First-principles data

Formula  Symmetry  System  experimental value  Method  Remark  Result
C52H62Si2  P-1, triclinic  at 1.5 GPa  C52H62Si2 (P-1) at ambient pressure: volume = 9.86 Å³/atom (296 K, diffraction)  rVV10  doubtful: the cell isn't fully relaxed  cell volume per atom 8 Å3/atom
NaScTe2  R-3m  -  band gap = 1.2 eV (powder, optical absorption)  PBEsol  -  computed band gap Eg 0.5 eV
ordered Sr0.5Ca0.5O  P-3m1, trigonal  -  -  r2SCAN+rVV10  doubtful: it includes the strain energy of another functional's geometry  formation energy -3.0 eV atom⁻¹
Ta2Au3 intermetallic  I4/mmm, tetragonal  -  -  PET-MAD-S 1.6 (machine-learned potential)  -  B0 163 GPa
gold germanide (Au4Ge)  P4/nbm, tetragonal  -  -  HSEsol  -  cell volume per atom 18 Å3/atom
barium sodium hafnium selenide (BaNa2HfSe4)  I-42m, tetragonal  -  -  PET-OMAD-S (machine-learned potential)  -  cell volume per atom 29 Å3/atom
wurtzite gallium monophosphide  P6_3mc, hexagonal  +1.12% shear strain between [1-100] and [11-20]  GaP (P63mc): band gap = 2.19 eV (nanostructure, film, 10 K, photoluminescence excitation)  HSE06  -  computed band gap Eg 2.1 eV
neptunium(III) chloride  P6_3/m, hexagonal  -  volume = 25.36 Å³/atom (diffraction)  MS0  doubtful: the run may have ended in a false, metastable or unconverged electronic or spin state  cell volume per atom 25 Å3/atom
potassium silver oxide (KAgO2)  Pmmm, orthorhombic  -  -  PBEsol+D3  -  computed band gap Eg 0.7 eV
sodium magnesium hydride (Na2MgH4)  I4/mmm, tetragonal  -  -  rMS-RPBEl  doubtful  electron effective mass m* 0.49 m0
La2PdAs2  P63/mmc  at 1 GPa  -  r2SCAN  -  computed band gap Eg 0.0 eV
Au2Al intermetallic  P6_3/mmc, hexagonal  -  Au2Al (γ): formation enthalpy = -104.7 kJ/mol  MACE-MPA-0 (machine-learned potential)  -  formation energy -0.3 eV atom⁻¹
Mo2Re2S3Te5  P3m1, trigonal  at 2 GPa  -  r2SCAN+rVV10  -  D(E) averaged from about 0.4 eV below to about 0.4 eV above EF 0.386 states/eV per atom; electron spin polarization in an energy window around EF 21.08 %; highest spin moment of any atom 0.610 μB
In2CN2O2  P63/mmc  -  -  PBEsol  -  electron effective mass m* 0.41 m0
Al2BiSbO8  Immm, orthorhombic  -  -  SCAN0  -  computed band gap Eg 3.1 eV
C14H14Br2N2OZn  P-1, triclinic  -  -  rVV10  doubtful  electron effective mass m* 5.77 m0